Calculated properties

compound	symmetry	system	functional	remark	result	lab value
CsKAgInCl6	P4/nmm	-	PET-MAD-S 1.6 (machine-learned potential)	-	mean atomic volume 28.4 Å^3/atom	-
B2 CoGa	Pm$\bar{3}$m	-	DFT (r2SCAN)	-	mean atomic volume 11.5 Å^3/atom	volume 11.92 Å³/atom (diffraction)
Hf$_2$ZrTiS$_8$	P2/m	-	DFT-PBE	doubtful: it includes the strain energy of another functional's geometry	ΔH$_f$ -1.53 eV per atom	-
zinc-blende InP	F-43m	+2% biaxial strain in the (001) plane	GW (G₀W₀@PBE)	-	computed band gap E$_g$ 0.64 eV	unstrained InP (F-43m): band gap 1.34 eV (298 K)
ZrSnS2Se2	Cm	-	PBE+D3(BJ)	-	computed band gap E$_g$ 0.00 eV	-
Al$_3$PAs$_2$	Imm2	-1% uniaxial strain along [010]	DFT (r2SCAN)	-	direction-averaged hole mass m$_h$ (harmonic mean) 0.302 mₑ	-
Sr$_4$As$_2$O	I4/mmm	+1.5% uniaxial strain along [110]	DFT-PBEsol	without LO-TO splitting	highest Γ-point phonon frequency 347 cm^-1	-
GeSi$_3$	C2	-3% biaxial strain in the (001) plane	MACE-MPA-0 (machine-learned potential)	without LO-TO splitting	highest Γ-point phonon frequency 443 cm^-1	Si0.75Ge0.25 (diamond-type random alloy, Fd-3m): highest zone-centre phonon 502 cm⁻¹ (film, 300 K, Raman scattering)
Nb$_4$TaVC$_2$N$_4$	Cm	-	DFT (r2SCAN)	-	length of lattice vector a 5.909 angstrom; length of lattice vector b 5.669 angstrom; c 7.811 angstrom; theoretical density 8.837 g cm⁻³; nearest-neighbor distance averaged over all atoms 2.206 angstrom; conventional unit cell angle β 100.9 °	-
brownmillerite Sr$_2$In$_2$O$_5$	-	+1.6% uniaxial strain along [100]	DFT-PBEsol	-	mean atomic volume 15.6 Å^3/atom	unstrained Sr2In2O5 (Ima2): volume 15.46 Å³/atom (diffraction)
rhenium tetraboride (ReB$_4$)	Immm	-	DFT-PBE	-	distance from Re to its farthest first-shell neighbor 2.304 angstrom	-
Y$_3$Hf$_3$CoHg$_2$	Amm2	-	PET-OMat-S (machine-learned potential)	without LO-TO splitting	highest Γ-point phonon frequency 210 cm^-1	-
WO3	Pm-3m	+1.5% biaxial strain in the (001) plane	BLYP	-	lowest zone-center optical phonon frequency (negative if imaginary) -349.6 cm^-1	-
B$_4$PAs$_2$Sb	Pmm2	-	DFT-PBE	-	mean atomic volume 14.3 Å^3/atom	-
monoclinic ordered CdTe0.25Se0.25S0.5	Cm, no. 8	-	DFT (r2SCAN)	-	mean atomic volume 28.6 Å^3/atom	-
cubic SrHfO3	Pm-3m	at 9 GPa	DFT (LDA)	-	mean atomic volume 12.8 Å^3/atom	-
phenacite-type germanium(IV) nitride	-	-	HSE06@PBE	-	computed band gap E$_g$ 3.26 eV	-
MgSnZn2O4	Cm	+3% uniaxial strain along [001]	rev-vdW-DF2	-	mean atomic volume 12.7 Å^3/atom	-
NiNaF3	Pm-3m	on the lattice of NiHgF3	WC	-	net magnetic moment μ 0.40 μ_B/atom	unstrained NiNaF3 (phase not stated): saturation moment per atom 0.0118 μB (in a saturating field, 77 K, weak ferromagnetic moment of canted antiferromagnet)
Hg$_2$STe	P3m1	+2% uniaxial strain along [0001], other dimensions held	DFT-PBE	-	elastic strain energy 2.770 meV per atom; uniaxial stress (tension positive) 1.363 GPa	-
Cd2Zn2S3Se	Pm	-	Stillinger-Weber (force field)	-	shear modulus (VRH average) 34.44 GPa; E$_{Hill}$ 88.75 GPa	-
cobalt monosilicide (CoSi)	F$\bar{4}$3m	-	SevenNet-0 (machine-learned potential)	-	energy relative to the P213 phase 940.1 meV per atom	-
VMoZn$_6$	P4/mmm	-	vdW-DF	-	D(E) averaged from about 0.2 eV below to about 0.2 eV above E$_F$ 0.356 states/eV per atom	-
W$_2$CoPt	Pmm2	at 8 GPa	optB86b-vdW	-	mean atomic volume 13.9 Å^3/atom	-